Calculated properties

Compound & Space group & Case & Method & Remark & Result & experiment \\
\hline
trigonal ordered Mg$_{0.5}$Zn$_{0.5}$O & P3m1, trigonal & - & HSE06+D4 & - & computed smallest direct gap 3.078 eV & Mg0.5Zn0.5O (alloy, P63mc): band gap = 4.5 eV (film) \\
cubic AlN & Fm$\bar{3}$m, cubic & - & AM05 & - & computed smallest direct gap 5.696 eV & AlN (F-43m): smallest direct gap = 5.93 eV (film, spectroscopic ellipsometry) \\
Sn3PbO4 & - & sheet, -0.8% uniaxial strain in its plane, at right angles to a shortest lattice vector & DFT (PBEsol) & doubtful & ionization energy 5.48 eV & - \\
cubic Ti$_{3}$AlSi & Pm$\bar{3}$m, cubic & - & DFT-LDA & - & computed band gap 0.00 eV & - \\
hexagonal LuMn$_{6}$Sn$_{4}$Ge$_{2}$ & P6/mmm, hexagonal & - & SCAN & doubtful: it includes the strain energy of another functional's geometry & formation energy -0.24 eV/atom & - \\
rhombohedral MgCd$_{4}$Se$_{3}$Te$_{2}$ & R3m, rhombohedral & - & SCAN & - & hole mass (harmonic mean over directions) 0.279 m_e & - \\
monoclinic TiSi$_{3}$O$_{8}$ & C2, monoclinic & - & MACE-MPA-0+D3(BJ) (machine-learned potential) & - & volume 16.1 Å³/atom & - \\
hexagonal AlB$_{7}$P$_{8}$ & P$\bar{6}$m2, hexagonal & - & rev-vdW-DF2 & - & mean electron effective mass 0.38 m_e & - \\
tetragonal CsCuO & I4/mmm, tetragonal & - & RPBE & doubtful: it includes the strain energy of another functional's geometry & formation energy -0.96 eV/atom & - \\
tetragonal Ca$_{2}$TiRuO$_{6}$ & I4/m, tetragonal & - & DFT (PBE) & - & density 4.665 g/cm³; mean distance to the nearest neighbour 2.057 Å; lattice constant a 5.427 Å; lattice constant c 7.857 Å; mean distance from the Ca site to its 12 nearest neighbours 2.749 Å & - \\
tetragonal TaVSe$_{5}$ & I4mm, tetragonal & - & TPSS & doubtful: it includes the strain energy of another functional's geometry & formation energy -0.22 eV/atom & - \\
orthorhombic CoMnCS & Pmn2$_{1}$, orthorhombic & - & r2SCAN meta-GGA & doubtful: it includes the strain energy of another functional's geometry & formation energy 0.11 eV/atom & - \\
tetragonal SnTi$_{3}$S$_{8}$ & P$\bar{4}$, tetragonal & with the lattice vectors of SnTi$_{3}$Se$_{8}$ & r2SCANh & - & computed smallest direct gap 2.456 eV & - \\
A-type Lu$_{2}$O$_{3}$ & P$\bar{3}$m1, trigonal & uniaxial strain ∥ [0001]: -0.8% & PET-MAD-S 1.6 (machine-learned potential) & - & volume 12.6 Å³/atom & unstrained Lu2O3 (I213): volume = 13.94 Å³/atom (diffraction) \\
Lu2Ni3B6 & Cmmm & - & DFT (PBE) & - & formation energy -0.60 eV/atom & - \\
rhombohedral IrNi & R$\bar{3}$m, rhombohedral & - & MACE-MPA-0 (machine-learned potential) & - & volume 12.9 Å³/atom & - \\
InGaSbAs & R3m & - & DFT (PBEsol) & - & formation energy -0.08 eV/atom & - \\
orthorhombic BaMn$_{2}$As$_{2}$O$_{10}$ & Fddd, orthorhombic & - & PBE+U & - & lattice constant a 7.872 Å; lattice constant b 11.93 Å; lattice constant c 17.07 Å & - \\
GeSnS4 & I-4 & - & MACE-MPA-0 (machine-learned potential) & - & shear modulus (Hill average) 11.04 GPa; Young's modulus (Hill average) 27.39 GPa; elastic constant C11 31.50 GPa; elastic constant C12 1.32 GPa; elastic constant C13 17.79 GPa; elastic constant C33 33.98 GPa & - \\
tetragonal GaBP$_{2}$ & P$\bar{4}$m2, tetragonal & -1% (001) biaxial strain & PET-MAD-S 1.6 (machine-learned potential) & - & energy relative to the unstrained cell 2.239 meV/atom; mean in-plane stress, positive in tension -2.337 GPa & - \\
rhombohedral Fe$_{2}$Ni$_{3}$ & R$\bar{3}$m, rhombohedral & +1.5% (0001) biaxial strain & MACE-MPA-0 (machine-learned potential) & - & energy relative to the unstrained cell 5.599 meV/atom; mean in-plane stress, positive in tension 5.044 GPa & - \\
rhombohedral SnMgSe$_{2}$ & R$\bar{3}$m, rhombohedral & - & PET-OMat-S (machine-learned potential) & - & volume 24.6 Å³/atom & - \\
2H-SnS$_{2}$ & P$\bar{3}$m1, trigonal & - & PBE0@PBE & - & computed band gap 2.73 eV & band gap = 2.28 eV (single crystal, p-type, halogen-free vapor transport, 5% excess sulfur) \\
cubic HfSiO$_{4}$ & F$\bar{4}$3m, cubic & - & DFT (PBEsol) & doubtful & computed band gap 4.91 eV & HfSiO4 (amorphous): band gap = 6.0 eV \\
CrTiCN & R3m & - & DFT-LDA & - & net magnetic moment 0.19 μB/atom & - \\
rock-salt TiN & Fm$\bar{3}$m, cubic & - & DFT (PBEsol) & - & density of states within about 0.2 eV of the Fermi level 0.401 states/eV per atom; mean Fermi velocity 7.379 10⁵ m/s; shear modulus (Hill average) 201.7 GPa; Young's modulus (Hill average) 494.9 GPa; elastic constant C11 644.0 GPa; elastic constant C12 130.8 GPa & shear modulus = 176.2 GPa, Young's modulus = 450 GPa (298 K), C11 = 625 GPa (cubic), C12 = 165 GPa (cubic) \\
rhombohedral ZnGeN$_{2}$ & R3m, rhombohedral & +2.25% shear, axes [11$\bar{2}$0] and [1$\bar{1}$00] & SevenNet-l3i5 (machine-learned potential) & - & energy relative to the unstrained cell 1.476 meV/atom; shear stress 1.765 GPa & - \\
tetragonal ZrCd & P4/nmm, tetragonal & - & MACE-MPA-0 (machine-learned potential) & - & formation energy -0.13 eV/atom & - \\
monoclinic ZrGe$_{3}$Si$_{2}$N$_{8}$ & C2, monoclinic & +3% biaxial strain in (001), no Poisson relaxation & PET-OMAD-S (machine-learned potential) & - & energy relative to the unstrained cell 23.84 meV/atom; mean in-plane stress, positive in tension 10.85 GPa & - \\
YLaAl2O6 & P-3m1 & on the lattice of YLuAl2O6 & MACE-MPA-0 (machine-learned potential) & - & elastic constant C44 130.3 GPa; Poisson's ratio (Hill average) 0.364; longitudinal speed of sound in a polycrystal 7.492 km/s; transverse speed of sound in a polycrystal 3.461 km/s; elastic Debye temperature 510.9 K & - \\
Ca3ZnO4 & Imm2 & - & DFT (PBE) & - & volume 15.6 Å³/atom & - \\
wurtzite GaP & - & - & DFT (PBE) & - & bulk modulus 76 GPa & GaP (zincblende, F-43m): bulk modulus = 91 GPa \\